First-principles data

formula & symmetry & system & method & result & observed \\
\hline
ordered CaSe₀.₈Te₀.₂ & Immm & - & r2SCAN meta-GGA & crystallographic density Dx 3.902 g cm⁻³; average nearest-neighbor distance ⟨dNN⟩ 2.970 Å; a 4.253 Å; b 6.044 Å; cell parameter along the c axis 21.32 Å; ⟨dNN⟩ (Ca site, 6-fold coordination) 3.016 Å & - \\
InNi₄Gd & F4̄3m & - & DFT (PBEsol) & crystallographic density Dx 9.964 g cm⁻³; average nearest-neighbor distance ⟨dNN⟩ 2.591 Å; a 6.965 Å; ⟨dNN⟩ (Gd site, 16-fold coordination) 2.921 Å & a = 7.072 Å (polycrystal, powder X-ray diffraction) \\
ordered Zn₀.₇₅Cd₀.₂₅AsP & P1 & - & HSE06 hybrid DFT & crystallographic density Dx 4.811 g cm⁻³; average nearest-neighbor distance ⟨dNN⟩ 2.370 Å; a 5.740 Å; b 5.863 Å; cell parameter along the c axis 8.459 Å; average distance between Cd and its 4 nearest neighbours 2.652 Å & - \\
Pt₂ScYSb₂ & P4̄m2 & - & DFT (PBEsol) & crystallographic density Dx 9.615 g cm⁻³; average nearest-neighbor distance ⟨dNN⟩ 2.767 Å; average distance between Y and its 4 nearest neighbours 2.829 Å; average distance between Sc and its 4 nearest neighbours 2.736 Å & - \\
SiSn & P63mc & - & r2SCAN meta-GGA & crystallographic density Dx 4.480 g cm⁻³; average nearest-neighbor distance ⟨dNN⟩ 2.601 Å; a 4.247 Å; cell parameter along the c axis 13.94 Å; ⟨dNN⟩ (Sn site, 4-fold coordination) 2.605 Å & - \\
BiIn₂P & P4̄m2 & - & r2SCAN meta-GGA & crystallographic density Dx 6.163 g cm⁻³; average nearest-neighbor distance ⟨dNN⟩ 2.685 Å; average distance between P and its 4 nearest neighbours 2.627 Å; average distance between Bi and its 4 nearest neighbours 2.861 Å & - \\
WAlGaO₆ & P3̄1c & - & r2SCAN meta-GGA & crystallographic density Dx 7.024 g cm⁻³; average nearest-neighbor distance ⟨dNN⟩ 1.913 Å; a 4.876 Å; cell parameter along the c axis 8.647 Å; ⟨dNN⟩ (Ga site, 6-fold coordination) 2.017 Å & - \\
LiAlSe2 & I-42d & - & r2SCAN meta-GGA & crystallographic density Dx 3.435 g cm⁻³; average nearest-neighbor distance ⟨dNN⟩ 2.436 Å; a 5.870 Å; cell parameter along the c axis 10.77 Å; ⟨dNN⟩ (Li site, 4-fold coordination) 2.557 Å & - \\
ordered In₀.₇₅Al₀.₂₅As & Pm & - & r2SCAN meta-GGA & crystallographic density Dx 5.168 g cm⁻³; average nearest-neighbor distance ⟨dNN⟩ 2.550 Å; a 6.957 Å; b 4.228 Å; cell parameter along the c axis 7.331 Å; β (conventional cell) 90.04 degrees & - \\
SnCoNa₂I₆ & R3 & - & DFT (PBEsol) & crystallographic density Dx 4.808 g cm⁻³; average nearest-neighbor distance ⟨dNN⟩ 2.847 Å; a 7.658 Å; cell parameter along the c axis 20.10 Å; ⟨dNN⟩ (Co site, 6-fold coordination) 2.732 Å & - \\
TiHf₃CN₂ & I4mm & - & r2SCAN meta-GGA & crystallographic density Dx 11.39 g cm⁻³; average nearest-neighbor distance ⟨dNN⟩ 2.189 Å; a 4.471 Å; cell parameter along the c axis 9.094 Å; ⟨dNN⟩ (Ti site, 5-fold coordination) 2.212 Å & - \\
BaCaTe2 & P63/mmc & - & r2SCAN meta-GGA & crystallographic density Dx 4.747 g cm⁻³; average nearest-neighbor distance ⟨dNN⟩ 3.299 Å; a 4.687 Å; cell parameter along the c axis 15.91 Å; ⟨dNN⟩ (Te site, 6-fold coordination) 3.363 Å & - \\
In₂AuCuTe₄ & I4̄ & - & r2SCAN meta-GGA & crystallographic density Dx 6.534 g cm⁻³; average nearest-neighbor distance ⟨dNN⟩ 2.666 Å; a 6.331 Å; cell parameter along the c axis 12.69 Å; average distance between Au and its 4 nearest neighbours 2.741 Å; average distance between Cu and its 4 nearest neighbours 2.585 Å & - \\
AuAgZn2 & Fm-3m & - & r2SCAN meta-GGA & crystallographic density Dx 11.67 g cm⁻³; average nearest-neighbor distance ⟨dNN⟩ 2.720 Å; a 6.283 Å; ⟨dNN⟩ (Au site, 8-fold coordination) 2.720 Å & a = 6.294 Å (L2_1 Cu2MnAl type, slow cooled to room temperature) \\
Ni₂Rh₃Ti₂HfB & Amm2 & - & r2SCAN meta-GGA & crystallographic density Dx 9.976 g cm⁻³; average nearest-neighbor distance ⟨dNN⟩ 2.380 Å; a 2.964 Å; b 11.78 Å; cell parameter along the c axis 6.784 Å; average distance between Hf and its 13 nearest neighbours 2.774 Å & - \\
zinc metasilicate & R3c & - & r2SCAN meta-GGA & crystallographic density Dx 5.612 g cm⁻³; average nearest-neighbor distance ⟨dNN⟩ 1.817 Å; a 4.845 Å; cell parameter along the c axis 12.36 Å; ⟨dNN⟩ (Si site, 6-fold coordination) 1.803 Å & ZnSiO3 (amorphous): density = 3.86 g/cm³ (glass) \\
GaAu₂Sc & Fm3̄m & - & r2SCAN meta-GGA & crystallographic density Dx 11.93 g cm⁻³; average nearest-neighbor distance ⟨dNN⟩ 2.843 Å; a 6.566 Å; ⟨dNN⟩ (Au site, 8-fold coordination) 2.843 Å & - \\
AgPdV₂S₄ & P3̄m1 & - & r2SCAN meta-GGA & crystallographic density Dx 5.590 g cm⁻³; average nearest-neighbor distance ⟨dNN⟩ 2.323 Å; a 3.169 Å & - \\
Ga₂Ba₂O₅ & Imma & - & DFT (PBEsol) & crystallographic density Dx 6.402 g cm⁻³; average nearest-neighbor distance ⟨dNN⟩ 2.073 Å; a 5.745 Å; b 15.26 Å; cell parameter along the c axis 5.849 Å; average distance from the Ga site to its first coordination shell 1.984 Å & - \\
InFe₂Nb & Fm3̄m & +2% (110) biaxial strain & HSE06 hybrid DFT & crystallographic density Dx 9.236 g cm⁻³; average nearest-neighbor distance ⟨dNN⟩ 2.621 Å; minimum distance from Nb to its nearest neighbors 2.618 Å; longest center-to-vertex distance in the Nb coordination polyhedron 2.687 Å; strain along the (110) plane normal -1.189 % & - \\
Pb₂Ag₂S₃ & C2/m & - & HSE06 hybrid DFT & crystallographic density Dx 6.741 g cm⁻³; average nearest-neighbor distance ⟨dNN⟩ 2.616 Å; a 14.01 Å; b 4.282 Å; cell parameter along the c axis 6.884 Å; β (conventional cell) 119.9 degrees & - \\
LaAsO3 & R3m & - & r2SCAN meta-GGA & crystallographic density Dx 4.311 g cm⁻³; average nearest-neighbor distance ⟨dNN⟩ 1.898 Å; a 6.460 Å; cell parameter along the c axis 8.369 Å; ⟨dNN⟩ (La site, 6-fold coordination) 2.449 Å & - \\
NiTi₂ & I4/mmm & - & r2SCAN meta-GGA & crystallographic density Dx 5.919 g cm⁻³; average nearest-neighbor distance ⟨dNN⟩ 2.605 Å; a 2.992 Å; cell parameter along the c axis 9.680 Å; ⟨dNN⟩ (Ni site, 12-fold coordination) 2.734 Å & - \\
InGa2Al2Sb5 & I-4m2 & - & HSE06 hybrid DFT & crystallographic density Dx 5.028 g cm⁻³; average nearest-neighbor distance ⟨dNN⟩ 2.686 Å; a 4.414 Å; cell parameter along the c axis 31.09 Å; ⟨dNN⟩ (Sb site, 4-fold coordination) 2.700 Å & - \\
ordered Ba₀.₅Ca₀.₅Ge₂S₅ & P1 & - & r2SCAN meta-GGA & crystallographic density Dx 3.538 g cm⁻³; average nearest-neighbor distance ⟨dNN⟩ 2.324 Å; a 6.991 Å; b 7.001 Å; cell parameter along the c axis 8.251 Å; average distance from the S site to its first coordination shell 2.375 Å & - \\
ordered Ga₀.₈Al₀.₂Sb & I4̄ & - & r2SCAN meta-GGA & crystallographic density Dx 5.244 g cm⁻³; average nearest-neighbor distance ⟨dNN⟩ 2.658 Å; a 9.712 Å; cell parameter along the c axis 6.142 Å; ⟨dNN⟩ (Sb site, 4-fold coordination) 2.660 Å & - \\
AlZn₆Ta & P4/mmm & - & DFT (PBEsol) & crystallographic density Dx 8.581 g cm⁻³; average nearest-neighbor distance ⟨dNN⟩ 2.694 Å; a 3.809 Å; cell parameter along the c axis 8.004 Å; ⟨dNN⟩ (Zn site, 12-fold coordination) 2.740 Å & - \\
Ta2SiGe & Amm2 & - & r2SCAN meta-GGA & crystallographic density Dx 12.15 g cm⁻³; average nearest-neighbor distance ⟨dNN⟩ 2.528 Å; a 3.905 Å; b 3.476 Å; cell parameter along the c axis 9.317 Å; ⟨dNN⟩ (Ta site, 7-fold coordination) 2.670 Å & - \\
ordered Cs₀.₂₅Na₀.₂₅K₀.₅I & P2/m & - & HSE06 hybrid DFT & crystallographic density Dx 3.301 g cm⁻³; average nearest-neighbor distance ⟨dNN⟩ 3.515 Å; a 8.767 Å; b 5.082 Å; cell parameter along the c axis 8.872 Å; β (conventional cell) 109.3 degrees & - \\
MgZn2SeTe2 & Imm2 & - & r2SCAN meta-GGA & crystallographic density Dx 4.836 g cm⁻³; average nearest-neighbor distance ⟨dNN⟩ 2.548 Å; a 4.304 Å; b 12.83 Å; cell parameter along the c axis 6.086 Å; ⟨dNN⟩ (Mg site, 4-fold coordination) 2.691 Å & - \\
AuPd₅ & P4/mmm & - & r2SCAN meta-GGA & crystallographic density Dx 13.15 g cm⁻³; average nearest-neighbor distance ⟨dNN⟩ 2.763 Å; a 2.791 Å; cell parameter along the c axis 11.82 Å; ⟨dNN⟩ (Pd site, 12-fold coordination) 2.782 Å & - \\
ordered CdBeS₁.₅Se₀.₅ & Amm2 & - & r2SCAN meta-GGA & crystallographic density Dx 4.319 g cm⁻³; average nearest-neighbor distance ⟨dNN⟩ 2.267 Å; a 3.741 Å; b 7.562 Å; cell parameter along the c axis 11.36 Å; average distance between Be and its 4 nearest neighbours 2.196 Å & - \\